orthorhombic BiPSe₄ (space group #63) / PBE0@PBE / calculated smallest direct gap 1.794 eV
hcp Tm (space group #194), uniaxial ε_[11-20] = -3%, ε⊥ = 0 / GGA-PBEsol / net moment 1.1 μB/atom; vs measured: unstrained Tm (P63/mmc): saturation moment per atom 7.14 μB
La3Rh2 (space group R-3) / PET-OMat-S (machine-learned potential) / volume 27 Å³/atom
trigonal CsBiRe₂O₈ (space group #164), under biaxial strain of -3% in the (0001) plane / r²SCAN / volume 21 Å³/atom
trigonal Cd₃Hg₃SSe₅ (space group #156) / MACE-MPA-0+D3(BJ) (machine-learned potential) / shear modulus (Hill average) 10.57 GPa / Young's modulus (Hill average) 29.43 GPa / elastic constant C11 58.85 GPa / elastic constant C12 41.21 GPa / elastic constant C13 33.65 GPa / elastic constant C33 76.54 GPa
rock-salt ErSb (space group #225), under biaxial strain of -1% in the (111) plane / GGA-PBE / lattice constant a 6.231 Å / density 7.939 g/cm³ / mean distance to the nearest neighbour 3.115 Å / shortest distance from Sb to its first shell of neighbours 3.115 Å / longest distance from Sb to its first shell of neighbours 3.115 Å / strain normal to the (111) plane 1.319 %; vs measured: unstrained ErSb (NaCl type, Fm-3m): a = 6.106 Å
monoclinic Nb₃AsP₂ (space group #8), Cm ordering, 50% unlike pairs / GGA-PBE (remark: doubtful: it includes the strain energy of another functional's geometry) / energy of formation -0.9 eV/atom
half-Heusler TaFeSb / r²SCAN / energy of formation -0.2 eV/atom
orthorhombic ScCdInO₄ (space group #74), uniaxial ε_[100] = +3%, ε⊥ = 0 / r²SCAN / hole mass (harmonic mean over directions) 2.034 m_e
SnGeN2 (space group I-42d) / GGA-PBEsol / volume 14 Å³/atom
3R-CuInO₂, under biaxial strain of +1% in the (10-10) plane / PBE+D3(BJ) (remark: doubtful: the gap is so narrow that the bands may be inverted) / mean electron mass 0.47 m_e
rhombohedral Li₂TaNbO₆ (space group #148), +0.75% [1-100] uniaxial strain / GGA-PBE / volume 11 Å³/atom
NaCl-type YSe, P = 4 GPa / vdW-DF-cx / volume 22 Å³/atom; vs measured: YSe (Fm-3m) at ambient pressure: volume 23.76 Å³/atom (diffraction)
rhombohedral Na₂BiVO₆ (space group #146) / MACE-MPA-0 (machine-learned potential) / volume 12 Å³/atom
orthorhombic Ti₃MoCN (space group #44) / r²SCAN / density of states within about 0.2 eV of the Fermi level 0.448 states/eV per atom
body-centered cubic V / WC / volume 13 Å³/atom; vs measured: volume 13.73 Å³/atom (diffraction)
L10 NiFe (space group #123), under biaxial strain of -1.5% in the (100) plane / EAM (force field) / energy relative to the unstrained cell 4.754 meV/atom / mean in-plane stress, positive in tension -4.581 GPa
InAl3O6 (space group Cm) / MACE-MPA-0 (machine-learned potential) / lowest optical phonon at the zone centre (negative if imaginary) 84.51 cm⁻¹
NiAgCu2 (space group P2/m) / r²SCAN / density of states within about 0.2 eV of the Fermi level 0.506 states/eV per atom / mean Fermi velocity 5.079 10⁵ m/s
rhombohedral Cs₆OCl₄ (space group #167), under biaxial strain of +1% in the (0001) plane / GGA-PBE / lattice constant a 13.69 Å / lattice constant c 16.83 Å / density 3.484 g/cm³ / mean distance to the nearest neighbour 3.131 Å / shortest distance from Cs to its first shell of neighbours 2.879 Å / longest distance from Cs to its first shell of neighbours 2.879 Å; vs measured: unstrained Cs6OCl4 (R-3c): a = 13.247, c = 16.58 Å (diffraction)
3R-CuScO₂ / rigid-ion Morse (force field) / volume 13 Å³/atom; vs measured: volume 12.75 Å³/atom (diffraction)
cubic GdPtHgCd (space group #216), +1.6% [111] uniaxial strain / GGA-PBE / volume 22 Å³/atom
rock-salt TiN (space group Fm-3m), -3% biaxial strain in the (001) plane / GGA-PBE / density 5.624 g/cm³ / mean distance to the nearest neighbour 2.060 Å / shortest distance from Ti to its first shell of neighbours 2.060 Å / longest distance from Ti to its first shell of neighbours 2.152 Å / strain normal to the (001) plane 1.355 %; vs measured: unstrained TiN (Fm-3m): density 5.43 g/cm³ (theoretical (fully dense) value)
hexagonal Pd₃Ge₂ (space group #187), at the lattice parameters of Ni₃Ge₂ / GGA-PBEsol / mean distance to the nearest neighbour 2.323 Å / mean distance from the Pd site to its 11 nearest neighbours 2.506 Å